Calculated properties

We ran r2SCAN+rVV10 on Pt3Se4Te2 in P-3m1 and found that its volume is 22.7 Å³ per atom.
When Cu2GaS3 in Cm is calculated with DFT (r2SCAN), the volume is 18.2 Å³ per atom.
We ran mBEEF on AgC2K in P4/mmm and found that its volume is 24.6 Å³ per atom.
We ran DFT (r2SCAN) on ordered Cd0.4Zn0.6S0.4Te0.6 in R3m (at 0.5 GPa) and found that its volume is 27.0 Å³ per atom.
We ran DFT (r2SCAN) on AgAl2LiSe2Te2 in C2 and found that its volume is 26.7 Å³ per atom.
When Ag2FePd3 in P4/mmm is calculated with DFT (r2SCAN), the volume is 15.4 Å³ per atom.
When MgPbS3Sn in Imm2 is calculated with revTPSS, the volume is 23.0 Å³ per atom.
We ran DFT (PBEsol) on Lu2O3 in P-3m1 (at 8 GPa) and found that its volume is 11.9 Å³ per atom. When Lu2O3 (I213) at ambient pressure is measured, the volume is 14.02 Å³/atom (diffraction).